Simulation summary

PBE run on Li2TiMoO6 (space group P4/mmm), at 5 gigapascals finished: volume = 11.2 Å³/atom
PBEsol run on V2Ir3Cu3 (space group P-4m2), at 20 gigapascals finished: volume = 12.0 Å³/atom
SevenNet-0 (machine-learned potential) run on MgZnO2 (space group Cm), (010) plane strained biaxially by +1% finished: volume = 12.4 Å³/atom
PBEsol run on NaLiS2 (space group P3m1), (0001) plane strained biaxially by +1.5% finished: volume = 19.5 Å³/atom
PBEsol run on lonsdaleite elemental silicon finished: volume = 20.1 Å³/atom; vs experimental value: Si (Fd-3m): volume = 20.02 Å³/atom (diffraction)
PBEsol run on Sn2SeTe (space group Pmc2_1) finished: volume = 28.2 Å³/atom
PBE run on In2AlN3 (space group P-3m1) finished: volume = 11.5 Å³/atom
r²SCAN run on PtAu (space group Pm-3m) finished: volume = 16.4 Å³/atom
PBE+D3(BJ) run on NaSbBr2Cl2 (space group Pm), (100) plane strained biaxially by +3% finished: volume = 30.4 Å³/atom
PBEsol run on In2GaAl2As5 (space group R3m), (11-20) plane strained biaxially by -3% finished: volume = 24.0 Å³/atom
PBE run on Mn3C (space group Cmcm), at 6 GPa (remark: doubtful) finished: volume = 8.9 Å³/atom
MACE-MPA-0+D3(BJ) (machine-learned potential) run on CdI2 (space group P42/nmc) finished: volume = 39.6 Å³/atom; vs experimental value: CdI2 (P3m1): volume = 35.47 Å³/atom (diffraction)